Ba₂CuF₆ (space group Cmce)
functional: DFT-PBE
heat of formation: -3.10 eV per atom

ThNH (space group F4̄3m)
functional: HSE06 with spin-orbit coupling
HSE06 direct–fundamental gap difference including SOC: 0.73 eV
decrease in the HSE06 bandgap on including SOC: 0.44 eV

SnIrSe (space group P2₁/c)
functional: DFT-PBE
heat of formation: -0.39 eV per atom

FeSn2 (space group I4/mcm)
functional: DFT-r2SCAN
V/N: 19.2 Å^3/atom
experimental value: volume = 18.97 Å³/atom (diffraction)

Nd₄Ni₄O₁₁ (space group P1̄)
functional: r²SCAN+U
V/N: 11.7 Å^3/atom

N2S3O5 (space group Cm)
functional: r²SCAN+D4
V/N: 16.6 Å^3/atom

Ca₂Ni₃F₁₂ (space group R3)
functional: r²SCAN+U
heat of formation: -2.73 eV per atom

Ra2Cu3O4Br2 (space group I4/mmm)
functional: DFT-r2SCAN
net spin moment: 0.08 Bohr magnetons per atom

Mn₂PtGa₂ (space group Cmmm)
functional: r²SCAN+rVV10
maximum local magnetic moment: 3.93 μB
magnetization: 0.00 T
absolute DOS spin polarization at EF: 0.0 %
energy change from FM to the most stable non-FM ordering: -57 meV per magnetic atom

NiFeF₆ (space group P1̄)
functional: r²SCAN+U
remark: the magnetic order is undecided
maximum local magnetic moment: 4.06 μB
magnetization: 0.13 T
absolute DOS spin polarization at EF: 100 %
energy change from FM to the most stable non-FM ordering: -25.7 meV per magnetic atom

Ba2BiIrO6 (space group R-3)
functional: DFT-r2SCAN
maximum local magnetic moment: 0.85 μB
magnetization: 0.00 T
energy change from FM to the most stable non-FM ordering: -3 meV per magnetic atom

PdTeBr (space group C2/m)
functional: r²SCAN+rVV10
mass per unit volume: 5.95 g cm⁻³
E_coh: 3.16 eV per atom

CuC4N3 (space group Ima2)
functional: r²SCAN+rVV10
V/N: 13.4 Å^3/atom

Hf₂OsBr₂ (space group I4/mmm)
functional: r²SCAN+rVV10
heat of formation: -0.80 eV per atom

MgCN₂ (space group I4̄2d)
functional: DFT-r2SCAN
calculated electronic band gap: 4.34 eV

RbTe (space group Pbam)
functional: DFT-r2SCAN
heat of formation: -1.02 eV per atom

MoCoP (space group P6̄2m)
functional: DFT-r2SCAN
net spin moment: 0.07 Bohr magnetons per atom

Li₃TaO₄ (space group I4̄3m)
functional: DFT-HSE06
V/N: 9.3 Å^3/atom
experimental value: Li3TaO4 (C2/c): volume = 9.43 Å³/atom (293 K, diffraction)

ScNiH₃ (space group Cmcm)
functional: DFT-r2SCAN
heat of formation: -0.52 eV per atom

MnNi₄Sn (space group F4̄3m)
functional: DFT-r2SCAN
mass per unit volume: 8.90 g cm⁻³
E_coh: 4.29 eV per atom
Fermi-level density of states: 0.91 per eV per atom

SrCdHf₂O₆ (space group R3)
functional: r²SCAN+rVV10
V/N: 13.1 Å^3/atom

berlinite (AlPO4) (space group P3121)
functional: DFT-r2SCAN
heat of formation: -2.87 eV per atom
experimental value: formation enthalpy = -1733 kJ/mol (hexagonal, 298 K)

W₆FeP₂ (space group P4̄m2), NM calculation
functional: DFT-r2SCAN
G: 139 GPa
Young's modulus: 359 GPa

Li₃MnN₂ (space group Ibam)
functional: DFT-r2SCAN
V/N: 9.2 Å^3/atom

CaHfO₃ (space group Imma)
functional: PBEsol, harmonic
softest optical mode frequency at q = 0 in GGA-PBEsol (negative if unstable): 41 cm^-1
highest zone-centre vibrational frequency in PBEsol neglecting LO–TO splitting: 800 cm^-1
minimum phonon wavenumber over wave vectors that double the unit cell (DFT-PBEsol, negative when imaginary): -119 cm^-1
most negative imaginary-mode wavenumber calculated with the PBEsol functional (0 if none): -119 cm^-1
maximum phonon frequency (PBEsol): 805 cm^-1

CsVF₃ (space group R3̄m)
functional: r²SCAN+rVV10
mass per unit volume: 4.94 g cm⁻³
E_coh: 4.79 eV per atom

EuBO₃ (space group R3m)
functional: the free ion's multiplets
theoretical free-ion effective moment per f ion at 300 K: 3.1 μB

BaCdAs (space group C2/m)
functional: DFT-r2SCAN
heat of formation: -0.94 eV per atom

Ge₅As₂S₅ (space group P3m1)
functional: DFT-PBE
V/N: 21.7 Å^3/atom

hcp Ni (space group P6₃/mmc)
functional: DFT-PBE
heat of formation: 0.03 eV per atom

TiAl₂ (space group Fd3̄m)
functional: DFT-r2SCAN
heat of formation: -0.38 eV per atom

KMn4AsSe3 (space group Amm2)
functional: r²SCAN+rVV10
maximum local magnetic moment: 3.98 μB
magnetization: 0.00 T
energy change from FM to the most stable non-FM ordering: -459 meV per magnetic atom